Computed values

Q: What does r2SCAN meta-GGA give for In$_{6}$PN$_{5}$ (P31m)?
A: The V/N is 17.0 Å³/atom.

Q: What does DFT (PBEsol) give for 4H-ZnS (initial structure: P63mc)?
A: The theoretical E$_{gap}$ is 1.92 eV.
Experimentally, ZnS (P63mc) has a band gap of 3.85 eV (4H).

Task: estimate the r2SCAN meta-GGA result for Si$_{3}$As$_{4}$ (Fd-3m).
Answer: V/N 19.8 Å³/atom

Q: What does PET-OMat-S (machine-learned potential) give for TiO$_{2}$ (P6$_{2}$22)?
A: The V/N is 20.2 Å³/atom.
Measurements on TiO2 (P42/mnm) find a volume of 10.38 Å³/atom (diffraction).

Task: estimate the r2SCAN meta-GGA result for Sc3Ga2Al3N8 (Pm) (remark: doubtful).
Answer: harmonic mean of the directional hole effective masses 4.459 m_0

Q: What does r2SCAN+D3(BJ) give for W$_{3}$NbS$_{5}$Se$_{3}$ (P3m1)?
A: The theoretical E$_{gap}$ is 0.00 eV.

Q: What does DFT-LDA give for ordered Cs$_{0.5}$Rb$_{0.5}$Cl (P-3m1) ((0001) in-plane biaxial strain of +2%)?
A: The theoretical E$_{gap}$ is 4.75 eV.

Task: estimate the HSE06 hybrid DFT result for a sheet of MoSSe (+2% uniaxial strain in its plane, at right angles to a shortest lattice vector).
Answer: theoretical E$_{gap}$ 2.08 eV

Task: estimate the r2SCAN meta-GGA result for ordered CoGe$_{0.5}$Si$_{2.5}$Pd (P4mm).
Answer: ΔE$_{f}$ -0.03 eV per atom

Task: estimate the DFT (PBEsol) result for WAg$_{3}$ (I4/mmm).
Answer: theoretical E$_{gap}$ 0.00 eV

Task: estimate the PBE0@PBE result for an atomically thin sheet of ordered AlSe$_{0.5}$S$_{0.5}$.
Answer: theoretical direct gap E$_{g}$,dir 4.140 eV

Task: estimate the r2SCAN meta-GGA result for CoP (P63/mmc).
Answer: ΔE$_{f}$ -0.44 eV per atom
In the lab, CoP (Pnma) shows a formation enthalpy of -35 kcal/mol, or -0.759 eV/atom (298 K).